| Crystal | Symmetry | System | Functional | Remark | Result | experiment |
|---|---|---|---|---|---|---|
| zirconium dodecaboride | Fm-3m, no. 225 | - | r2SCANh | - | orientation-averaged shear modulus G 216 GPa; effective isotropic Young modulus Y 501 GPa; isotropic transverse contraction ratio 0.157; second-order elastic constant C<sub>11</sub> 448 GPa; second-order elastic constant C<sub>12</sub> 141 GPa; second-order elastic constant C<sub>13</sub> 141 GPa | C11 443 GPa (low-temperature measurement), C12 129 GPa (low-temperature measurement) |
| skutterudite cobalt triarsenide | - | - | MS2 | - | second-order elastic constant C<sub>33</sub> 271 GPa; second-order elastic constant C<sub>44</sub> 90.8 GPa; second-order elastic constant C<sub>66</sub> 90.8 GPa | - |
| lead tetraborate | Pmn2<sub>1</sub>, no. 31 | - | DFT-r2SCAN | - | atomic volume 9 Å³ per atom | volume 8.58 Å³/atom (293 K, diffraction) |
| beta-NbPt<sub>3</sub> | - | - | MS2 | - | atomic volume 15 Å³ per atom | volume 15.35 Å³/atom (diffraction) |
| Ca2CuO3 | Immm | - | LAK | - | formation energy from the elements -2.4 eV atom⁻¹ | - |
| Heusler Pd<sub>2</sub>HfIn | - | - | MS2 | - | formation energy from the elements -0.7 eV atom⁻¹ | - |
| L12 PdCu3 | Pm-3m | - | DFT-PBE | - | atomic volume 13 Å³ per atom | volume 12.56 Å³/atom (diffraction) |
| CaMn<sub>2</sub>O<sub>4</sub> marokite | - | - | BLYP | - | cell parameter a 3.321 Å; cell length b 10.290 Å; lattice constant c 9.758 Å | a = 3.149, b = 9.98, c = 9.66 Å (280 K, diffraction, on the paper's own axes) |
| MnI2 | P-3m1 | - | r2SCAN+rVV10 | - | binding energy per atom relative to free atoms 2.94 eV atom⁻¹ | cohesive energy 2.64 eV per atom (heats of formation) |
| Cs2HgSn3Se8 | P212121 | - | BLYP | it relaxed far from the starting structure | formation energy from the elements -0.6 eV atom⁻¹ | - |
| CdSiO3 | P21/c | - | DFT-HSE06 | - | cell parameter a 6.989 Å; cell length b 7.288 Å; lattice constant c 15.159 Å; unit-cell angle β 95.10 ° | a = 6.946, b = 7.256, c = 15.07 Å (on the paper's own axes) |
| dipotassium tetraborate | P-1, no. 2 | - | r2SCAN0 | - | atomic volume 12 Å³ per atom | volume 11.92 Å³/atom (diffraction) |
| cobalt monoboride | Pnma, no. 62 | - | r2SCANh | - | atomic volume 7 Å³ per atom | volume 7.86 Å³/atom (diffraction) |
| Rb<sub>3</sub>Nb<sub>2</sub>AsSe<sub>11</sub> | Cc, no. 9 | - | RPBE | - | cell parameter a 15.931 Å; cell length b 14.572 Å; lattice constant c 10.681 Å; unit-cell angle β 96.80 ° | - |
| α-sodium vanadium trioxide | C2/c, no. 15 | - | DFT-r2SCAN | - | formation energy from the elements -2.5 eV atom⁻¹ | formation enthalpy -1147.7 kJ/mol, or -2.379 eV/atom (298 K) |
| Ba<sub>2</sub>SmInSe<sub>5</sub> | Cmc2<sub>1</sub>, no. 36 | - | DFT-PBE | - | atomic volume 31 Å³ per atom | volume 29.67 Å³/atom (153 K, diffraction) |
| AsSeI | P2<sub>1</sub>/c, no. 14 | structure relaxed with r2SCAN+rVV10 | evGW0 | - | calculated direct band gap 2.42 eV | - |
| CrF3 | R-3c | - | r2SCANh | - | calculated VBM–CBM gap 4.6 eV | - |
| ZnWO4 | P2/c | - | vdW-DF2 | - | second-order elastic constant C<sub>33</sub> 248 GPa; second-order elastic constant C<sub>44</sub> 50.5 GPa; second-order elastic constant C<sub>66</sub> 10.6 GPa | - |
| Zr<sub>5</sub>Ge<sub>3</sub> | P6<sub>3</sub>/mcm, no. 193 | - | revPBE | - | cell parameter a 8.132 Å; lattice constant c 5.658 Å | a = 7.99 Å |
| paramelaconite (Cu<sub>4</sub>O<sub>3</sub>) | - | - | DFT-r2SCAN | in a magnetic state that probably isn't this functional's lowest, since another run in it finds one of lower formation energy | atomic volume 12 Å³ per atom | volume 12.09 Å³/atom (diffraction) |
| KLuW2O8 | C2/c | - | PBEsol, harmonic, on the crystal relaxed again in that | - | highest phonon frequency as q → 0 including the nonanalytic term 924 cm^-1 | - |
| Nd<sub>3</sub>Ni<sub>13</sub>B<sub>2</sub> | P6/mmm, no. 191 | - | r2SCAN+D4 | - | formation energy from the elements -0.3 eV atom⁻¹ | - |
| fluorite-type mercury difluoride | - | - | rVV10 | - | calculated direct band gap 0.72 eV | - |
| alpha-AgGaO2 | R-3m | - | r2SCAN+D4 | - | second-order elastic constant C<sub>33</sub> 462 GPa; second-order elastic constant C<sub>44</sub> 12.5 GPa; second-order elastic constant C<sub>66</sub> 85.2 GPa | - |
| heazlewoodite (trinickel disulphide) | - | - | DFT-HSE06 | - | total magnetic moment per atom 0.0 Bohr magnetons per atom | - |
| trigonal Te | P3121 | - | revPBE+D3 | - | calculated VBM–CBM gap 0.0 eV | band gap 0.33 eV (0 K) |
| ordered chalcopyrite zinc tin diphosphide | - | - | AM05 | - | atomic volume 22 Å³ per atom | - |
| TlTaS<sub>3</sub> | Pnma, no. 62 | - | OFR2 | - | atomic volume 23 Å³ per atom | volume 22.97 Å³/atom (diffraction) |
| tantalum(IV) chloride | C2/m, no. 12 | - | HSE06+D3 | - | calculated VBM–CBM gap 2.1 eV | - |
| α-VIr | Cmmm, no. 65 | - | BLYP | - | V spin moment 0.00 μB | - |
| zincochromite (zinc chromite) | - | - | optB88-vdW | - | bulk modulus B 185 GPa | bulk modulus 183.1 GPa (spinel) |